First-principles data

## tetragonal BAl<sub>4</sub>N<sub>2</sub>As<sub>3</sub> in I-4m2
DFT-PBEsol results
remark: without LO-TO splitting
highest optical phonon frequency at Γ: 618 cm⁻¹

## rhombohedral CoNiGeSi<sub>3</sub> in R3m, +1.6% uniaxial deformation along [0001]
DFT (r2SCAN) results
remark: without LO-TO splitting
highest optical phonon frequency at Γ: 368 cm⁻¹

## downeyite (SeO<sub>2</sub>)
rVV10 results
remark: without LO-TO splitting
highest optical phonon frequency at Γ: 868 cm⁻¹

## tetragonal HfPt<sub>2</sub>Cu in I4/mmm
SevenNet-0 (machine-learned potential) results
remark: without LO-TO splitting
highest optical phonon frequency at Γ: 143 cm⁻¹

## rhombohedral ScAuO<sub>2</sub> in R-3m
PET-OMAD-S (machine-learned potential) results
remark: without LO-TO splitting
highest optical phonon frequency at Γ: 652 cm⁻¹

## CBrN in Pmmn
HSE06+D3 results
remark: without LO-TO splitting
highest optical phonon frequency at Γ: 2332 cm⁻¹
observed: highest zone-centre phonon 2190 cm⁻¹ (polycrystal, 78 K, Raman)

## tetragonal Li<sub>3</sub>AgCl<sub>4</sub> in I-42m
HISS results
remark: without LO-TO splitting
highest optical phonon frequency at Γ: 375 cm⁻¹

## orthorhombic AgCu<sub>2</sub>PS<sub>4</sub> in Pmn2<sub>1</sub>, +1.6% uniaxial deformation along [010]
DFT (r2SCAN) results
remark: without LO-TO splitting
highest optical phonon frequency at Γ: 499 cm⁻¹

## monoclinic CsRbO<sub>2</sub>Cl in Cm
hybrid DFT (HSE06) results
remark: without LO-TO splitting
highest optical phonon frequency at Γ: 1262 cm⁻¹

## tetragonal HgSnAs<sub>2</sub> in I-42d
PET-OMat-S (machine-learned potential) results
remark: without LO-TO splitting
highest optical phonon frequency at Γ: 209 cm⁻¹

## trigonal ordered MgS<sub>0.5</sub>Te<sub>0.5</sub> in P3m1
DFT (r2SCAN) results
remark: without LO-TO splitting
highest optical phonon frequency at Γ: 349 cm⁻¹

## orthorhombic CrB, +2.25% shear deformation between [001] and [010]
DFT (r2SCAN) results
remark: without LO-TO splitting
highest optical phonon frequency at Γ: 839 cm⁻¹

## tetragonal Ca<sub>4</sub>La<sub>4</sub>IrRu in I4/mmm, +1% (001) biaxial strain, out-of-plane dimension fixed
DFT-PBEsol results
remark: without LO-TO splitting
highest optical phonon frequency at Γ: 213 cm⁻¹

## trigonal MgPb<sub>2</sub>S<sub>3</sub> in P3m1
DFT (r2SCAN) results
remark: without LO-TO splitting
highest optical phonon frequency at Γ: 370 cm⁻¹

## coesite (SiO<sub>2</sub>), +1% (010) biaxial strain, out-of-plane dimension fixed
DFT-PBEsol results
remark: without LO-TO splitting
highest optical phonon frequency at Γ: 1178 cm⁻¹
observed: unstrained SiO2 (P42/mnm): highest zone-centre phonon 966.2 cm⁻¹ (Raman)

## tetragonal Cs<sub>3</sub>Ag<sub>2</sub>Br in P4/mmm, at the lattice parameters of Cs<sub>3</sub>Ag<sub>2</sub>I
rev-vdW-DF2 results
remark: without LO-TO splitting
highest optical phonon frequency at Γ: 77 cm⁻¹